Computed values

At the r2SCAN+rVV10 level, SnHPO₄ (P2₁/c) shows a volume of 12.6 Å³/atom. Experimentally, it has a volume of 12.88 Å³/atom (diffraction).
At the r2SCAN level, Ti₂MnFeCo₄ (P4/mmm) shows a volume of 12.5 Å³/atom.
At the r2SCAN level, RbLi₆OsO₆ (R-3m) shows a volume of 10.0 Å³/atom.
At the r2SCAN+U+rVV10 level, K₃VO₃(OH) (P2₁/m) shows a volume of 15.0 Å³/atom.